Simulation summary

At the r2SCAN level, Ta (Im-3m) (at 5 GPa) shows a volume per atom of 18 Å³/atom. As measured, Ta (Im-3m) at ambient pressure has a volume of 18.01 Å³/atom (diffraction).
According to PBE+D3(BJ), TaMoS3Se (P3m1) has a volume per atom of 19 Å³/atom.